Simulation summary

Ca3Cr2Si3O12 (Ia-3d) by BLYP → bulk modulus K 137 GPa [measured: bulk modulus 162 GPa (300 K, Brillouin scattering)]